Calculated properties

Crystal, Space group, Case, Method, Remark, Result, lab value
InAl4PAs4, R3m, +0.75% [0001] uniaxial strain, DFT-r2SCAN, -, lowest zone-center optical phonon frequency (negative if imaginary) 43.85 cm⁻¹; ε∞ (isotropic average) 8.624; long-wavelength index of refraction (isotropic average) 2.937, -
GaCl2I, P-1, at 0.5 GPa, rVV10, without LO-TO splitting, highest phonon wavenumber at q = 0 (without LO–TO splitting) 387 cm⁻¹, -
Bi2Sb2S3, R-3m, -, rVV10, -, bulk modulus B 41 GPa, -
MgScIrGe, F-43m, -, DFT-PBEsol, -, formation energy from the elements -0.55 eV/atom, -
TaMoN2, P321, -, DFT-PBEsol, -, formation energy from the elements -0.86 eV/atom, -
Mg4SSe3, Amm2, -, DFT-HSE06, -, ρ 2.991 g/cc; nearest-neighbor distance averaged over all atoms 2.518 Å; unit-cell parameter a 4.159 Å; b lattice parameter 8.320 Å; c-axis lattice parameter 11.75 Å; average distance between Se and its 4 nearest neighbours 2.567 Å, -
CrB-type YSi, -, "(100) biaxial strain, ε = -1.5%", MACE-MPA-0 (machine-learned potential), -, "strain energy per atom 4.939 meV atom⁻¹; average in-plane normal stress (+ tensile, − compressive) -2.497 GPa", -
CdHgZn2Se4, P3m1, -, PET-OMAD-S+D3(BJ) (machine-learned potential), -, shear modulus (VRH average) 17.91 GPa; Young's modulus E in the Hill approximation 48.86 GPa; elastic constant C11 79.64 GPa; elastic constant C12 47.59 GPa; elastic constant C13 44.24 GPa; elastic constant C33 110.8 GPa, -
FrAg4Br5, Immm, -, DFT-PBEsol, -, ρ 6.263 g/cc; nearest-neighbor distance averaged over all atoms 2.780 Å; unit-cell parameter a 4.070 Å; b lattice parameter 6.652 Å; c-axis lattice parameter 20.64 Å; average nearest-neighbor distance at the 6-coordinate Ag site 2.982 Å, -
MgCdHg2S4, Pm, -, DFT-PBEsol, -, average volume per atom 24.5 A^3/atom, -
Mg2Sn2P3As, C2, -, DFT (LDA), -, reciprocal of the direction-averaged inverse hole effective mass 0.227 m_0, -
Rb2Sb2SSe3, P1, -, DFT-HSE06, -, computed bandgap 2.20 eV, -
Pt, Fm-3m, -, DFT-PBEsol, -, average volume per atom 15.0 A^3/atom, volume = 15.08 Å³/atom (diffraction)
Co2Ir, P-6m2, -, r2SCAN+SOC, not the ground state, net magnetization 1.39 Bohr magnetons per atom, -
BaCaBiSbO6, R3, -, SOGGA11-X, -, computed bandgap 5.21 eV, -
ZrRhCoAl, F-43m, -, HISS, not the ground state; without LO-TO splitting, highest phonon wavenumber at q = 0 (without LO–TO splitting) 281 cm⁻¹, -
TiPtAg, I4mm, -, HISS, without LO-TO splitting, highest phonon wavenumber at q = 0 (without LO–TO splitting) 251 cm⁻¹, -
BaZnO2, P3121, -, BEEF-vdW, -, formation energy from the elements -2.13 eV/atom, -
TiNb6In, Pm-3, -, SevenNet-0 (machine-learned potential), -, bulk modulus B 157 GPa, -
Sn2GePb7, R3m, -, DFT (LDA), -, electronic DOS in a window of about ±0.2 eV centered on the Fermi energy 0.227 states/eV per atom, -
chalcopyrite CuInS2, I-42d, "(100) biaxial strain, ε = -1%", PET-MAD-S 1.6 (machine-learned potential), without LO-TO splitting, highest phonon wavenumber at q = 0 (without LO–TO splitting) 319 cm⁻¹, unstrained CuInS2 (I-42d): highest zone-centre phonon = 328 cm⁻¹ (infrared spectroscopy)
AlNiCu, Imma, -, DFT-PBEsol, -, shear sound speed (polycrystalline) 3.192 km/s; θD from the mean sound velocity 461.7 K, -
Th2SiGeSe2, Immm, -, DFT-HSE06, doubtful: the cell and its end members may not have kept one structure, mixing enthalpy with respect to I4/mmm ThSiSe and I4/mmm ThGeSe 2.366 meV atom⁻¹, -
Cs4AuCuAs2, C2/m, at 8 GPa, DFT-PBEsol, without LO-TO splitting, highest phonon wavenumber at q = 0 (without LO–TO splitting) 305 cm⁻¹, -